Computed values

| Compound | Space group | System | lab value | Method | Remark | Result |
|---|---|---|---|---|---|---|
| orthorhombic CsLuHf₂O₆ | Pmm2, no. 25 | - | - | RPBE | doubtful: it includes the strain energy of another functional's geometry | enthalpy of formation -2.8 eV per atom |
| rhombohedral Mo₃Cr₃Sn₂ | R32, no. 155 | - | - | r2SCAN | - | density of electronic states g(E) within roughly 0.2 eV on either side of the Fermi level 0.759 states/eV per atom |
| cubic MnSe₂ | Fd3̄m, no. 227 | using the MnS₂ cell parameters | MnSe2 (P-3m1): saturation moment per atom = 1.3 μB (monolayer, film, approximate, MBE-grown on GaSe-seeded GaAs) | PBE | - | net spin moment 0.9 μ_B/atom |
| Zn5S3Se2 | R3m | -2% uniaxial strain along [1-100] | - | PBE | - | lattice parameter along the a axis 3.880 Å; lattice parameter c 48.44 Å; calculated density 4.520 g/cc; average nearest-neighbour interatomic distance 2.382 Å; d_min(Zn–first shell) 2.351 Å; distance from zinc to the furthest atom in its first coordination sphere 2.486 Å |
| monoclinic ordered Sc₀.₅Al₀.₅N | P2/m, no. 10 | - | - | PBEsol | - | cell volume per atom 10 Å^3/atom |
| trigonal MgSnN₂ | P3m1, no. 156 | - | MgSnN2 (alloy, Fm-3m): band gap = 2.3 eV | HSE06 | - | calculated E_g 0.6 eV |
| Hf3Zr3Ge2O16 | C2 | - | - | PBE | - | enthalpy of formation -3.0 eV per atom |
| cubic ordered Ge₂.₅Si₀.₅N₄ | F4̄3m, no. 216 | - | - | HSE06@PBE | - | calculated minimum direct band gap 3.172 eV |
| Zr2AlC | P63/mmc | on the lattice of Ti2AlC | - | r2SCAN | - | density of electronic states g(E) within roughly 0.2 eV on either side of the Fermi level 0.560 states/eV per atom |
| Hf4N3 | I4/mmm | +1% biaxial strain in the (001) plane | - | r2SCAN+D3(BJ) | - | density of electronic states g(E) within roughly 0.2 eV on either side of the Fermi level 0.440 states/eV per atom; strain energy per atom 3.910 meV atom⁻¹; avg. in-plane stress (+ = tension) 4.726 GPa |
| trigonal CaTiO₂Se | P3m1, no. 156 | - | - | PBE | - | bulk elastic modulus 100 GPa |
| demicheleite-(Cl) (BiSCl) | - | under uniaxial strain of -4.5% in the [010] direction, other dimensions fixed | - | PBEsol+D3(BJ) | - | hole conductivity effective mass (directional harmonic mean) 0.600 m₀ |
| trigonal Ga₃AlAsSb₃ | P3m1, no. 156 | - | - | PBEsol | doubtful: it includes the strain energy of another functional's geometry | enthalpy of formation -0.1 eV per atom |
| orthorhombic MgAl₃ | Cmmm, no. 65 | +3% biaxial strain in (001), no Poisson relaxation | - | MACE-MPA-0 (machine-learned potential) | - | frequency of the lowest Γ-point optical mode (negative values denote imaginary frequencies) 73.27 cm^-1 |
| rhombohedral GeSc₂Se₂Te₂ | R3̄m, no. 166 | - | - | LDA | - | density of electronic states g(E) within roughly 0.2 eV on either side of the Fermi level 0.878 states/eV per atom |
| tetragonal LaFeO₂S | P4/mmm, no. 123 | - | - | PBE | - | density of electronic states g(E) within roughly 0.2 eV on either side of the Fermi level 0.578 states/eV per atom; spin polarisation near the Fermi level -59.11 %; largest on-site spin moment 2.818 μ_B |